| Compound | Space group | Functional | Remark | Result | lab value |
|---|---|---|---|---|---|
| MgZnSc4O8 | F-43m, cubic | SevenNet-l3i5 (machine-learned potential) | - | shear modulus (Hill average) 67.78 GPa; Young's modulus (Hill average) 175.3 GPa; elastic constant C11 209.7 GPa; elastic constant C12 106.6 GPa; elastic constant C44 81.41 GPa; Poisson's ratio (Hill average) 0.293 | - |
| Ca3ZnSe4 | Pm-3m, cubic | SevenNet-0 (machine-learned potential) | - | shear modulus (Hill average) 25.21 GPa; Young's modulus (Hill average) 65.12 GPa; elastic constant C11 94.92 GPa; elastic constant C12 30.67 GPa; elastic constant C44 21.42 GPa; Poisson's ratio (Hill average) 0.292 | - |
| HfV3N4 | R-3m, rhombohedral | PET-MAD-S 1.6 (machine-learned potential) | - | shear modulus (Hill average) 119.2 GPa; Young's modulus (Hill average) 309.6 GPa; elastic constant C11 387.8 GPa; elastic constant C12 155.2 GPa; elastic constant C13 209.4 GPa; elastic constant C33 386.5 GPa | - |
| Zn2PBr | P3m1, trigonal | DFT-LDA | - | shear modulus (Hill average) 15.74 GPa; Young's modulus (Hill average) 42.42 GPa; elastic constant C11 100.2 GPa; elastic constant C12 57.86 GPa; elastic constant C13 16.60 GPa; elastic constant C33 63.75 GPa | - |
| AlSc6InN8 | C2/m, monoclinic | SevenNet-0 (machine-learned potential) | - | shear modulus (Hill average) 112.0 GPa; Young's modulus (Hill average) 284.1 GPa; Poisson's ratio (Hill average) 0.269; longitudinal speed of sound in a polycrystal 8.584 km/s; transverse speed of sound in a polycrystal 4.828 km/s; elastic Debye temperature 712.5 K | - |
| gamma titanium monoaluminide | - | PET-OMAD-S (machine-learned potential) | - | shear modulus (Hill average) 61.61 GPa; Young's modulus (Hill average) 155.2 GPa; Poisson's ratio (Hill average) 0.259; longitudinal speed of sound in a polycrystal 6.936 km/s; transverse speed of sound in a polycrystal 3.954 km/s; elastic Debye temperature 521.8 K | TiAl (γ, P4/mmm): shear modulus = 75.7 GPa (298 K), Young's modulus = 175 GPa, Poisson's ratio = 0.238 |
| Cs2RbGaF6 | Fm-3m, cubic | DFT (PBE) | - | shear modulus (Hill average) 13.40 GPa; Young's modulus (Hill average) 35.37 GPa; elastic constant C11 64.77 GPa; elastic constant C12 16.52 GPa; elastic constant C44 8.85 GPa | - |
| beta-Sn3N4 | P63/m | DFT (PBE) | doubtful | shear modulus (Hill average) 37.07 GPa; Young's modulus (Hill average) 99.23 GPa; elastic constant C11 143.1 GPa; elastic constant C12 94.92 GPa; elastic constant C13 53.55 GPa; elastic constant C33 237.1 GPa | Sn3N4 (γ, spinel, Fd-3m): shear modulus = 64 GPa (nanoindentation) |
| ST12 germanium | - | PET-MAD-S 1.6 (machine-learned potential) | - | shear modulus (Hill average) 42.20 GPa; Young's modulus (Hill average) 101.3 GPa; energy relative to the lonsdaleite structure 185.3 meV/atom; Poisson's ratio (Hill average) 0.200; Vickers hardness (empirical estimate) 6.372 GPa; longitudinal speed of sound in a polycrystal 4.412 km/s | Ge (Fd-3m): shear modulus = 54.8 GPa, Young's modulus = 130 GPa, Poisson's ratio = 0.207 (isotropic average of measured elastic constants), Knoop hardness = 7.65 GPa, longitudinal speed of sound = 5.41 km/s |
| Mg4TeSeS2 | Cm, monoclinic | SevenNet-l3i5 (machine-learned potential) | - | shear modulus (Hill average) 16.83 GPa; Young's modulus (Hill average) 44.81 GPa; Poisson's ratio (Hill average) 0.331; longitudinal speed of sound in a polycrystal 4.819 km/s; transverse speed of sound in a polycrystal 2.420 km/s; elastic Debye temperature 270.8 K | - |
| cubic diamond (carbon) | - | DFT (PBEsol) | - | shear modulus (Hill average) 513.2 GPa; Young's modulus (Hill average) 1105 GPa; elastic constant C11 1021 GPa; elastic constant C12 142.5 GPa; elastic constant C44 569.6 GPa | shear modulus = 535 GPa (diamond, Voigt-Reuss-Hill average), Young's modulus = 1100 GPa (diamond), C11 = 1040 GPa (diamond), C12 = 125 GPa (cubic, single crystal), C44 = 575.8 GPa (diamond, single crystal, 298 K) |
| ordered CdS0.5Se0.5 | P4/mmm, tetragonal | DFT (PBE) | - | shear modulus (Hill average) 30.57 GPa; Young's modulus (Hill average) 79.40 GPa; Poisson's ratio (Hill average) 0.299; longitudinal speed of sound in a polycrystal 4.129 km/s; transverse speed of sound in a polycrystal 2.212 km/s; elastic Debye temperature 261.2 K | - |
| Mg2ScAl3O8 | R-3m, rhombohedral | rigid-ion Morse (force field) | - | shear modulus (Hill average) 78.77 GPa; Young's modulus (Hill average) 208.3 GPa; elastic constant C11 307.3 GPa; elastic constant C12 141.5 GPa; elastic constant C13 122.0 GPa; elastic constant C33 373.8 GPa | - |
| fcc gold | - | MACE-MPA-0 (machine-learned potential) | - | shear modulus (Hill average) 19.48 GPa; Young's modulus (Hill average) 55.75 GPa; elastic constant C11 150.9 GPa; elastic constant C12 127.2 GPa; elastic constant C44 27.16 GPa; Poisson's ratio (Hill average) 0.431 | shear modulus = 28 GPa (hard), Young's modulus = 80 GPa (fcc, 298 K), C11 = 190 GPa, C12 = 157 GPa (fcc), C44 = 42 GPa (fcc), Poisson's ratio = 0.42 |
| KNaLi2Se2 | P4mm | DFT (PBE) | - | shear modulus (Hill average) 13.56 GPa; Young's modulus (Hill average) 34.19 GPa; elastic constant C11 54.95 GPa; elastic constant C12 7.70 GPa; elastic constant C13 17.99 GPa | - |
| SrCaSn2O6 | P4/mmm, tetragonal | SevenNet-l3i5 (machine-learned potential) | - | shear modulus (Hill average) 82.86 GPa; Young's modulus (Hill average) 209.2 GPa; elastic constant C11 285.1 GPa; elastic constant C12 79.03 GPa; elastic constant C13 76.41 GPa; elastic constant C33 286.2 GPa | - |